{"formula": "Al2Se5", "sg": "No. 12", "xc": "N12-SX", "theoretical smallest direct gap [eV]": 2.432}
{"formula": "ordered PbSe0.5Te0.5(100) surface", "sg": "No. 59", "case": "17.7 Å film", "xc": "HSE12", "theoretical smallest direct gap [eV]": 1.186, "observed": "bulk PbSe0.5Te0.5 (alloy, Fm-3m): band gap 0.3 eV (300 K, optical gap)"}
{"formula": "TiGeTe6", "sg": "No. 12", "case": "2D slab, 2 layers", "xc": "HSEsol+SOC", "theoretical smallest direct gap [eV]": 0.571}
{"formula": "Zn3S2Se", "sg": "No. 156", "xc": "TPSS", "theoretical smallest direct gap [eV]": 1.752}
{"formula": "CaGa2SiN4(100) surface", "sg": "No. 121", "case": "9.8 Å film", "xc": "PBEsol", "theoretical smallest direct gap [eV]": 0.524}
{"formula": "Be2H3BO5", "sg": "No. 1", "case": "2D slab, 1 layer", "xc": "HSE12s", "theoretical smallest direct gap [eV]": 5.019}
{"formula": "BiInTe3", "sg": "No. 11", "case": "2D slab, 1 layer", "xc": "HISS", "theoretical smallest direct gap [eV]": 1.488}
{"formula": "Ag2GaBS4(100) surface", "sg": "No. 82", "case": "13.7 Å film", "xc": "HISS", "theoretical smallest direct gap [eV]": 2.835}
{"formula": "CaZnAs(010) surface", "sg": "No. 12", "case": "12.6 Å film", "xc": "HSE06", "theoretical smallest direct gap [eV]": 1.140}
{"formula": "ordered In0.8Ga0.2As0.2Sb0.8(100) surface", "sg": "No. 44", "case": "9.0 Å film", "xc": "HISS", "theoretical smallest direct gap [eV]": 1.271}
{"formula": "CdSnSCl2", "sg": "No. 63", "case": "2D slab, 2 layers", "xc": "r2SCAN", "theoretical smallest direct gap [eV]": 3.053}
{"formula": "InGa4As2Sb3", "sg": "R3m", "case": "(11-20) surface, 4.3 Å film", "xc": "HSE06", "theoretical smallest direct gap [eV]": 2.013}
{"formula": "ordered AlP0.5Sb0.5(110) surface", "sg": "No. 122", "case": "4.1 Å film", "xc": "BEEF-vdW", "theoretical smallest direct gap [eV]": 2.022}
{"formula": "Ca2MgS3", "sg": "P-3m1", "xc": "HSE06", "theoretical smallest direct gap [eV]": 4.436}
{"formula": "MgCd4Se5", "sg": "Cm", "case": "(010) surface, 4.3 Å film", "xc": "r2SCAN", "theoretical smallest direct gap [eV]": 2.520}
{"formula": "Sr2Ag2PBi(11-20) surface", "sg": "No. 156", "case": "4.6 Å film", "xc": "N12", "theoretical smallest direct gap [eV]": 0.723}
{"formula": "K2TlBr3(001) surface", "sg": "No. 71", "case": "7.0 Å film", "xc": "r2SCAN", "theoretical smallest direct gap [eV]": 3.872}
{"formula": "Zn6S5Se(10-10) surface", "sg": "No. 157", "case": "5.7 Å film", "xc": "HSE06", "theoretical smallest direct gap [eV]": 3.720}
{"formula": "LaBiO2Te(100) surface", "sg": "No. 107", "case": "8.1 Å film", "xc": "WC", "theoretical smallest direct gap [eV]": 1.419}
{"formula": "ordered Sn0.25Si0.75(100) surface", "sg": "No. 59", "case": "6.0 Å film, hydrogen-capped", "xc": "HISS+SOC", "theoretical smallest direct gap [eV]": 2.425}
{"formula": "Ca2BiF", "sg": "P21/c", "case": "(100) surface, 8.8 Å film", "xc": "HSE06", "theoretical smallest direct gap [eV]": 1.229}
{"formula": "Sb2S3", "sg": "No. 14", "xc": "r2SCAN+D3(BJ)", "theoretical smallest direct gap [eV]": 1.870, "observed": "Sb2S3 (Pnma): smallest direct gap 1.72 eV (single crystal, optical absorption)"}
{"formula": "CsK2Cl3(010) surface", "sg": "No. 71", "case": "13.1 Å film", "xc": "HSE06", "theoretical smallest direct gap [eV]": 5.989}
{"formula": "CsNaPo", "sg": "No. 129", "xc": "r2SCAN", "theoretical smallest direct gap [eV]": 1.983}
{"formula": "Cs2ZnSnTe4(100) surface", "sg": "No. 121", "case": "9.0 Å film", "xc": "r2SCAN+SOC", "theoretical smallest direct gap [eV]": 1.578}
{"formula": "SiGe", "sg": "Cm", "case": "(010) surface, 5.9 Å film, hydrogen-capped", "xc": "LDA", "theoretical smallest direct gap [eV]": 1.434}
{"formula": "AlN(110) surface", "sg": "No. 136", "case": "9.4 Å film", "xc": "HSE12s", "theoretical smallest direct gap [eV]": 3.692, "observed": "AlN (F-43m): smallest direct gap 5.93 eV (film, spectroscopic ellipsometry)"}
{"formula": "Ga2SeS", "sg": "R3m", "case": "sheet, 2 layers", "xc": "PBE0@PBE", "theoretical smallest direct gap [eV]": 3.357}
{"formula": "Cs2NaVO4(010) surface", "sg": "No. 11", "case": "15.3 Å film", "xc": "HSE03+SOC", "theoretical smallest direct gap [eV]": 4.738}
{"formula": "ordered ZnSe0.5Te0.5(010) surface", "sg": "No. 8", "case": "4.1 Å film", "xc": "r2SCAN+D4", "theoretical smallest direct gap [eV]": 2.879, "observed": "bulk ZnSe0.5Te0.5 (alloy, F-43m): band gap 2.3 eV"}
{"formula": "Cs2PoAt6", "sg": "Fm-3m", "case": "(111) surface, 6.9 Å film", "xc": "HISS", "theoretical smallest direct gap [eV]": 2.391}
{"formula": "Y3ScC2Se2", "sg": "P3m1", "case": "(11-20) surface, 3.7 Å film", "xc": "PBEsol", "theoretical smallest direct gap [eV]": 1.135}